Simulation summary

Crystal; Symmetry; Functional; Energy of the unoccupied 4f level above the Fermi level [eV]; Lanthanide valence in the Hubbard-I approximation
orthorhombic Sm7Tl6Si2; Cmmm, No. 65; the Hubbard-I limit (on PBEsol, with multiplets scaled to measurement); 0.64; 3
CaSm3C; Pm-3m; the Hubbard-I limit (on PBEsol, with multiplets scaled to measurement); 1.02; 3
cubic SrSm3C; Pm-3m, No. 221; the Hubbard-I limit (on PBEsol, with multiplets scaled to measurement); 0.88; 3
orthorhombic Sm3CBi; Cmcm, No. 63; the Hubbard-I limit (on PBEsol, with multiplets scaled to measurement); 1.14; 3
rhombohedral ordered SmMg1.5Zn0.5; R-3m, No. 166; the Hubbard-I limit (on PBEsol, with multiplets scaled to measurement); 0.51; 3
orthorhombic SmAuAs2; Pnma, No. 62; the Hubbard-I limit (on PBEsol, with multiplets scaled to measurement); 1.45; 3
tetragonal SmBiS; P4/nmm, No. 129; the Hubbard-I limit (on PBEsol, with multiplets scaled to measurement); 0.50; 3
SmAg2In; Fm-3m; the Hubbard-I limit (on PBEsol, with multiplets scaled to measurement); 1.02; 3
tetragonal SmHg2Ga2; I4/mmm, No. 139; the Hubbard-I limit (on PBEsol, with multiplets scaled to measurement); 0.40; 3
Sm3Y3MoTe2; P-62m; the Hubbard-I limit (on PBEsol, with multiplets scaled to measurement); 0.45; 3
trigonal Sm2AgIn3; P3m1, No. 156; the Hubbard-I limit (on PBEsol, with multiplets scaled to measurement); 0.75; 3
orthorhombic SmCu5Sn; Pnma, No. 62; the Hubbard-I limit (on PBEsol, with multiplets scaled to measurement); 1.14; 3
tetragonal LaSmSb; P4/nmm, No. 129; the Hubbard-I limit (on PBEsol, with multiplets scaled to measurement); 0.62; 3
cubic CaSm3N; Pm-3m, No. 221; the Hubbard-I limit (on PBEsol, with multiplets scaled to measurement); 0.90; 3
orthorhombic SmAsTe; Pnma, No. 62; the Hubbard-I limit (on PBEsol, with multiplets scaled to measurement); 1.68; 3
orthorhombic La3SmAl2; Pmc2_1, No. 26; the Hubbard-I limit (on PBEsol, with multiplets scaled to measurement); 0.50; 3
cubic Sm3PbN; Pm-3m, No. 221; the Hubbard-I limit (on PBEsol, with multiplets scaled to measurement); 0.80; 3